{"formula": "Sn4C3Ge", "sg": "R3m", "xc": "rev-vdW-DF2", "mean atomic volume [Å3/atom]": 19.0}
{"formula": "Ba2Ag2CSe", "sg": "P-6m2", "case": "under an applied pressure of 0.5 GPa", "xc": "DFT (PBEsol)", "unit-cell parameter a [Å]": 4.346, "cell parameter along the c axis [Å]": 8.843, "calculated density [g/cm³]": 6.674, "mean nearest-neighbour distance [Å]": 2.715, "shortest C–neighbor distance in the first coordination shell [Å]": 2.509, "longest C bond length in the first coordination shell [Å]": 2.509}
{"formula": "TaNbMo2Co8", "sg": "P3m1", "xc": "RPBE", "density of states N(E) averaged over approximately E_F ± 0.4 eV [states/eV per atom]": 1.456, "spin polarization around the Fermi energy [%]": -8.20, "largest local magnetic moment (spin contribution) [Bohr magnetons]": 0.736}
{"formula": "cubic perovskite SrNbO3", "sg": "Pm-3m", "case": "-0.75% biaxial strain in the (001) plane", "xc": "DFT (PBEsol)", "calculated bandgap [eV]": 0.00}
{"formula": "indium(III) telluride (In2Te3)", "sg": "P3m1", "xc": "DFT (PBE)", "remark": "doubtful: it includes the strain energy of another functional's geometry", "energy relative to the Imm2 phase [meV per atom]": 196.0}
{"formula": "TiSiTe", "case": "freestanding sheet, fixed ZrSiTe cell", "xc": "r2SCAN meta-GGA", "softest optical mode frequency at q = 0 (negative if unstable) [cm-1]": 63.55}
{"formula": "Hf2TaNbC4", "sg": "C2/m", "xc": "MACE-MPA-0 (machine-learned potential)", "softest optical mode frequency at q = 0 (negative if unstable) [cm-1]": 113.7}
{"formula": "ScGaO3", "sg": "Pm-3m", "xc": "r2SCAN meta-GGA", "compression modulus [GPa]": 209}
{"formula": "CaF2-type cobalt disilicide", "xc": "DFT-LDA", "softest optical mode frequency at q = 0 (negative if unstable) [cm-1]": 342.3}
{"formula": "CsYCdSe3", "sg": "Cmcm", "case": "under +3.6% shear between [010] and [001]", "xc": "DFT-LDA", "reciprocal of the direction-averaged inverse hole effective mass [m₀]": 0.414, "ΔE vs. the undeformed cell [meV per atom]": 1.389, "shear stress [GPa]": 0.432}
{"formula": "cobalt metasilicate (CoSiO3)", "sg": "R-3", "xc": "r2SCAN meta-GGA", "largest local magnetic moment (spin contribution) [Bohr magnetons]": 2.680}
{"formula": "PdNi3GeSi3", "sg": "Pm", "xc": "r2SCAN meta-GGA", "density of states N(E) averaged over approximately E_F ± 0.2 eV [states/eV per atom]": 0.298}
{"formula": "zinc-blende gallium antimonide", "sg": "F-43m", "case": "[001] axis strained uniaxially by +1%", "xc": "PBE+D3(BJ)", "ΔE vs. the undeformed cell [meV per atom]": 0.445, "tension-positive uniaxial stress [GPa]": 0.514}
{"formula": "Ca3BN3", "sg": "P4/mmm", "case": "[100] axis strained uniaxially by +0.75%", "xc": "PET-OMat-S (machine-learned potential)", "ΔE vs. the undeformed cell [meV per atom]": 0.322, "tension-positive uniaxial stress [GPa]": 1.002}
{"formula": "LaYCr2O6", "sg": "R3", "case": "[0001] axis strained uniaxially by +2%", "xc": "DFT (PBE)", "calculated bandgap [eV]": 1.49}
{"formula": "MnCl2", "sg": "P-3m1", "xc": "PBE+D2", "remark": "not the ground state", "largest local magnetic moment (spin contribution) [Bohr magnetons]": 4.369, "energy relative to the R-3m phase [meV per atom]": 0.12}
{"formula": "AlGaV2Se8", "sg": "C2", "case": "+1.5% biaxial strain in the (001) plane, other dimensions held", "xc": "PBE0+D3(BJ)-ATM", "calculated minimum vertical band gap [eV]": 1.640}
{"formula": "KBaI2Br", "sg": "P4/mmm", "xc": "SevenNet-0 (machine-learned potential)", "C44 [GPa]": 1.36, "Poisson's ratio ν_H in the Hill approximation": 0.400}
{"formula": "Fe2Co2BC", "sg": "Pm", "xc": "PET-OMat-S (machine-learned potential)", "remark": "without LO-TO splitting", "highest phonon wavenumber at q = 0 (without LO–TO splitting) [cm-1]": 694}
{"formula": "rock-salt titanium nitride", "case": "[001] axis strained uniaxially by +0.5%", "xc": "DFT-LDA", "calculated density [g/cm³]": 5.624, "mean nearest-neighbour distance [Å]": 2.086, "shortest Ti–neighbor distance in the first coordination shell [Å]": 2.086, "longest Ti bond length in the first coordination shell [Å]": 2.099, "average transverse strain [%]": -0.093, "lab value": "unstrained TiN (cubic, Fm-3m): density 5.4 g/cm³ (293 K)"}
{"formula": "WMoS4", "sg": "P-3m1", "case": "+1% (0001) biaxial strain", "xc": "PBE+D3(BJ)", "remark": "without LO-TO splitting", "highest phonon wavenumber at q = 0 (without LO–TO splitting) [cm-1]": 464}
{"formula": "VZn3", "sg": "Pm-3m", "case": "-4.5% biaxial strain in the (001) plane", "xc": "SevenNet-0 (machine-learned potential)", "mean atomic volume [Å3/atom]": 13.7, "lab value": "unstrained VZn3 (Pm-3m): volume 14.24 Å³/atom (diffraction)"}
{"formula": "In9Al2GaTe3Se9", "sg": "P31m", "xc": "r²SCAN+D3(BJ)-ATM", "calculated bandgap [eV]": 0.93}
{"formula": "aluminum selenide (Al2Se3)", "sg": "P6_1", "xc": "vdW-DF-cx", "remark": "doubtful: it includes the strain energy of another functional's geometry", "formation energy from the elements [eV atom⁻¹]": -0.87, "lab value": "Al2Se3 (phase not stated): formation enthalpy -135 kcal/mol (298 K)"}
{"formula": "Ti2SiGe", "sg": "Pmmm", "case": "-2.4% (100) biaxial strain", "xc": "DFT (PBE)", "unit-cell parameter a [Å]": 3.751, "lattice parameter b [Å]": 3.700, "cell parameter along the c axis [Å]": 4.340, "calculated density [g/cm³]": 5.416, "mean nearest-neighbour distance [Å]": 2.634, "shortest Si–neighbor distance in the first coordination shell [Å]": 2.634}
{"formula": "SnSi2GeO8", "sg": "P-1", "xc": "MACE-MPA-0 (machine-learned potential)", "mean atomic volume [Å3/atom]": 9.5}
{"formula": "Zn4GeSiO8", "sg": "I-4", "xc": "DFT (PBEsol)", "mean atomic volume [Å3/atom]": 11.7}
{"formula": "InGaSe2", "sg": "R3m", "case": "-1% (0001) biaxial strain", "xc": "HSE06@PBE", "calculated bandgap [eV]": 1.08}
{"formula": "WMo3S8", "sg": "P-6m2", "case": "+2% (0001) biaxial strain", "xc": "PBE+D3(BJ)", "reciprocal of the direction-averaged inverse hole effective mass [m₀]": 0.636, "ΔE vs. the undeformed cell [meV per atom]": 11.53, "mean in-plane stress σ_∥ (positive = tensile) [GPa]": 5.369}
{"formula": "MgZn3O4", "sg": "Cc", "xc": "HSE06@PBE", "calculated bandgap [eV]": 3.15, "lab value": "Mg0.25Zn0.75O (alloy, wurtzite, P63mc): band gap 3.8 eV (film, 300 K, optical absorption)"}
{"formula": "Pb2SnSe3", "sg": "P-3m1", "xc": "r2SCAN meta-GGA", "calculated minimum vertical band gap [eV]": 0.274, "lab value": "Pb2SnSe3 (alloy, Fm-3m): band gap 0.1 eV (film, doped, 2 K, infrared Landau-level magneto-spectroscopy)"}
{"formula": "HfZrSi4", "sg": "F222", "xc": "PET-OMat-S (machine-learned potential)", "formation energy from the elements [eV atom⁻¹]": -0.51}